| compound | space group | system | functional | remark | result | experimental value |
|---|---|---|---|---|---|---|
| HfZrO4 | P-4m2 | under biaxial strain of -2.25% in the (001) plane, other dimensions fixed | GGA-PBE | - | static relative permittivity 43.7 | Hf0.5Zr0.5O2 (alloy, Pca21): static permittivity = 36 (10 nm film, 1 kHz, zero bias, oxygen-rich (10 s ozone dose), ferroelectric, small-signal capacitance) |
| Hf5NbN6 | P-3m1 | (0001) in-plane biaxial strain of -1% | LDA | - | N(E) within ~0.4 eV of EF 0.301 states/eV per atom; E(ε) − E(0) 3.423 meV atom⁻¹; average in-plane stress (tensile positive) -5.108 GPa | - |
| Mg2AsCl | P3m1 | - | GGA-PBEsol | - | GH 11.65 GPa; modulus of elasticity (Hill average) 32.25 GPa; elastic stiffness c11 79.27 GPa; elastic stiffness c12 37.18 GPa; elastic stiffness c13 23.79 GPa | - |
| Hf2ZrS4Se2 | - | sheet, +3.2% uniaxial strain along a shortest lattice vector, other dimensions held | r²SCAN | - | E(ε) − E(0) 9.649 meV atom⁻¹; uniaxial stress (tension positive) 2.434 N/m | - |
| In5AsSb4 | P4/mmm | - | PET-OMAD-S (machine-learned potential) | without LO-TO splitting | highest Γ-point phonon frequency 128 cm⁻¹ | - |
| CuZn2I6 | - | two-dimensional (2D) nanosheet | HSE | doubtful: the k-mesh, or the interpolation on it, may be too coarse | magnetic moment per atom 0.04 Bohr magnetons per atom | - |
| InYAl4N6 | P3m1 | - | GGA-PBEsol | - | electron effective mass 0.26 m₀ | - |
| ReB2-type RuB2 | P63/mmc | - | GGA-PBEsol | - | calculated band-gap energy 0.00 eV | RuB2 (orthorhombic layered, puckered boron honeycomb, Pmmn): band gap = 0 eV (metallic, no gap) |
| SnNiBr4 | - | two-dimensional (2D) nanosheet, constrained to the CoNiBr4 lattice | GGA-PBE | - | magnetic moment per atom 0.31 Bohr magnetons per atom | - |
| Mo2S3Se | P-3m1 | - | PBE+D3(BJ) | - | calculated minimum direct band gap 1.000 eV | - |
| Al4PAs3 | Amm2 | - | GGA-PBEsol | doubtful | static relative permittivity 11.3 | - |
| AuBi3 | P4/mmm | under an applied pressure of 1 GPa | WC | - | atomic volume 30.1 A^3/atom | - |